Calculated properties

## NiRu5 in P-6m2, no. 187
HISS+SOC results
DOS near E_F (about ±0.2 eV): 0.663 states/eV per atom

## As2BaCdSr in Cmc21, no. 36
DFT (PBEsol) results
mean atomic volume: 29.4 Å³ per atom

## CuMo in P21/m, no. 11
SCAN results
remark: doubtful: it includes the strain energy of another functional's geometry
formation energy from the elements: 0.18 eV atom⁻¹

## ordered Sn0.1Si0.3Ge0.6 in Cm, no. 8, external pressure of 2 GPa
DFT (r2SCAN) results
remark: without LO-TO splitting
top zone-centre optical mode: 412 cm-1

## TiSi2-type Ge2Ti
DFT (PBEsol) results
mean atomic volume: 15.5 Å³ per atom
measured: volume = 15.97 Å³/atom (diffraction)

## NiO in R-3m, no. 166, -2% strain applied along the [1-100] axis
rigid-ion Morse (force field) results
frequency of the highest optical mode at Γ in the computed cell: 730.6 cm-1
E_strained − E_unstrained: 3.432 meV/atom
uniaxial stress σ (positive in tension): -5.979 GPa

## Au2CdSnTe4 in I-42m, no. 121
PET-MAD-S 1.6 (machine-learned potential) results
mean atomic volume: 33.3 Å³ per atom

## GaKO2 in Pna21, no. 33
HISS results
calculated lowest direct bandgap: 5.941 eV
Voigt–Reuss–Hill shear modulus: 32.55 GPa
Young's modulus (Voigt–Reuss–Hill average): 84.80 GPa
isotropic Poisson ratio (VRH): 0.303
speed of sound (longitudinal, polycrystalline): 5.480 km/s
polycrystalline transverse sound velocity: 2.916 km/s

## AgGa2LiSe4 in I-4, no. 82
DFT (PBEsol) results
mean atomic volume: 23.6 Å³ per atom

## HfO4Sn in Cmmm, no. 65, -0.75% biaxial strain parallel to (100)
DFT (r2SCAN) results
E_strained − E_unstrained: 2.720 meV/atom
direction-averaged in-plane stress σ_ip (positive for tension): -4.396 GPa

## NPdTi2 in R3m, no. 160
PET-OMAD-S (machine-learned potential) results
remark: without LO-TO splitting
top zone-centre optical mode: 632 cm-1

## InNbTi in I4mm, no. 107, same cell size and shape as HfNbIn
hybrid DFT (HSE06) results
calculated bandgap energy: 0.00 eV

## LiNi2P2 in I4/mmm, no. 139
hybrid DFT (HSE06) results
remark: without LO-TO splitting
top zone-centre optical mode: 511 cm-1

## AgAuBaS2 in Cmme, no. 67
DFT (PBEsol) results
remark: without LO-TO splitting
top zone-centre optical mode: 342 cm-1

## PtTi3 in P63/mmc, no. 194
DFT (r2SCAN) results
DOS near E_F (about ±0.2 eV): 1.124 states/eV per atom

## BaBeGeO4 in Cm, no. 8
r²SCAN+D3(BJ)-ATM results
orientationally averaged electronic relative permittivity ε_r,∞: 2.999
static refractive index n(0) averaged over directions: 1.732

## rock-salt KCl in Fm-3m, on the lattice of TlCl
DFT (PBEsol) results
directional harmonic mean hole mass ⟨1/m_h*⟩⁻¹: 1.668 m_e

## Hf2Bi in I4/mmm
hybrid DFT (HSE06) results
DOS near E_F (about ±0.2 eV): 0.645 states/eV per atom

## GeNbTi in I4/mmm, no. 139
HSE12s results
DOS near E_F (about ±0.2 eV): 0.427 states/eV per atom

## IrWO4 in I41md
DFT (r2SCAN) results
calculated bandgap energy: 0.00 eV

## ordered Zr0.75Hf0.25Zn in P4/mmm, no. 123
r²SCAN+SOC results
formation energy from the elements: -0.30 eV atom⁻¹

## CuAsSe in P-3m1
DFT-LDA results
mean atomic volume: 20.8 Å³ per atom
measured: CuAsSe (Pbcn): volume = 21.29 Å³/atom (diffraction)

## Br2Cs2FHRb2 in P2/m, no. 10
SevenNet-0 (machine-learned potential) results
remark: doubtful: the cell and its end members may not have kept one structure
energy of mixing ΔE_mix (reference states: Rb4HFBr2 and Cs4HFBr2, both in space group P2/m): 11.15 meV/atom

## ordered In0.4Al0.6As0.4Sb0.6 in R3m, no. 160
SevenNet-0 (machine-learned potential) results
frequency of the lowest Γ-point optical mode (negative values denote imaginary frequencies): 31.23 cm-1